formula & symmetry & case & measured & functional & remark & average volume per atom [Å³ per atom] \\
\hline
Fe & Fm-3m & - & volume 11.58 Å³/atom (diffraction) & r2SCAN+rVV10 & doubtful & 10 \\
zirconium titanium oxide ZrTi$_{3}$O$_{8}$ & Cmmm & -2.4% (010) biaxial strain & - & GGA-PBE & - & 11 \\